First-principles data

formula  space group  system  functional  remark  result  measured
Sr$_2$N$_2$Cl(010)  C2/c, No. 15  4.1 Å thin film  GGA-PBEsol  -  vacuum work function 1.79 eV  -
Rh$_5$Sn$_3$  Cmmm, No. 65  Sb dopant on a Sn site (SbSn) (8-fold site), substituted fraction x = 1/12  MACE-MPA-0 (machine-learned potential)  -  substitution energy E$_{sub}$ 0.15 eV  -
Ba$_2$IrCu  R3m, No. 160  -  r²SCAN  -  volume per atom 35.3 Å3/atom  -
BaNiO2 (100)  Cmcm  5.6 Å thick  rigid-ion Morse (force field)  -  γ$_{surf}$ 1.46 J/m2  -
TaCo2Al  Fm-3m  (110) surface, 4.2 Å film  r²SCAN  -  density of states within about 0.2 eV of the Fermi energy 0.805 states/eV per atom; spin polarisation near the Fermi level -1.88 %; max. atomic spin moment m$_s$ 0.959 μ_B  -
Ca$_6$HfSe$_5$S$_3$  Fmm2, No. 42  -  r²SCAN  -  bulk modulus B 49 GPa  -
Co$_2$B  I4/mcm, No. 140  -  LDA  -  density of states within about 0.4 eV of the Fermi energy 1.115 states/eV per atom; spin polarisation near the Fermi level -42.83 %; max. atomic spin moment m$_s$ 0.830 μ_B  ordered moment = 0.81 μB (single crystal, for Co, magnetometry)
ZrPd$_2$Cu(100)  Pmmn, No. 59  6.8 Å thin film  vdW-DF3-opt1  -  density of states within about 0.2 eV of the Fermi energy 0.360 states/eV per atom  -
wakefieldite (YVO$_4$)  -  Ni dopant on a vanadium site (Ni$_{\mathrm{V}}$), substituted fraction x = 1/8  BEEF-vdW  doubtful: it includes the strain energy of another functional's geometry  substitution energy E$_{sub}$ 9.23 eV  -
Ag4Al  I4/m  (110) surface, 9.0 Å film  r2SCAN+D4  doubtful  density of states within about 0.2 eV of the Fermi energy 0.298 states/eV per atom  -
ordered Cd$_{0.4}$Zn$_{0.6}$S$_{0.2}$Se$_{0.8}$  R3m, No. 160  neutral Zn vacancy (VZn) (site 1 of 3), 30-atom supercell  HSE06  doubtful: the moment doesn't fit the electron count, so bands are partly filled on this k-mesh  calculated widest DOS gap near the Fermi level E$_F$ 1.599 eV; calculated highest occupied to lowest unoccupied eigenvalue gap 0.000 eV; M$_{tot}$ per cell 1 μ_B; max. atomic spin moment m$_s$ 0.162 μ_B  -
Ti$_2$WCo  P4/mmm, No. 123  neutral W vacancy (VW), relative to the pure elements, supercell of 32 atoms  GGA-PBEsol  -  formation energy E$_f$ 2.24 eV  -
BaPdAuGe2  Cmme  K substituting for Ba, 1 in 6  HSE06  -  substitution energy E$_{sub}$ 1.96 eV  -
Cs$_2$GeI$_4$(100)  I4/mmm, No. 139  14.5 Å thin film  GGA-PBEsol  -  γ$_{surf}$ 0.15 J/m2  -
LaYAgAl  P4mm, No. 99  -  HSE06  -  calculated energy band gap 0.00 eV  -
TaWS$_3$Te  Cm, No. 8  -  optB88-vdW  -  ΔE$_f$ -0.90 eV atom⁻¹  -
Zr$_3$TiMoC$_5$  Cm, No. 8  -  GGA-PBEsol  -  density of states within about 0.4 eV of the Fermi energy 0.258 states/eV per atom  -
Cu$_2$CdSiSe$_3$Te(010)  Cm, No. 8  4.1 Å thin film  r²SCAN  -  calculated energy band gap 1.62 eV  -
ZrTi$_2$Pd$_5$  Imm2, No. 44  -  GGA-PBEsol  -  ΔE$_f$ -0.66 eV atom⁻¹  -
Ca6IrAg5  Cmmm  -  GGA-PBEsol  -  ΔE$_f$ -0.27 eV atom⁻¹  -
CsC$_8$(10$\bar{1}$0)  P6/mmm, No. 191  12.9 Å thin film  GGA-PBEsol  -  mean nearest-neighbor separation 1.624 Å; geometric slab thickness excluding atomic radii 13.68 Å; separation of the closest pair of atoms 1.427 Å  -
Hf$_5$TiC$_3$N$_3$  P3m1, No. 156  -  r²SCAN  -  density of states within about 0.4 eV of the Fermi energy 0.241 states/eV per atom  -
Ti$_2$Co$_3$Ni  R$\bar{3}$m, No. 166  Hf dopant on a Ti site (HfTi), substituted fraction x = 1/8  WC  -  spin polarisation near the Fermi level -26.06 %; M$_{tot}$ per cell 8.293 μ_B; max. atomic spin moment m$_s$ 0.921 μ_B  -
B$_5$As$_3$Sb$_2$(100)  C2, No. 5  15.7 Å thin film  LDA  doubtful: it includes the strain energy of another functional's geometry  γ$_{surf}$ 1.82 J/m2  -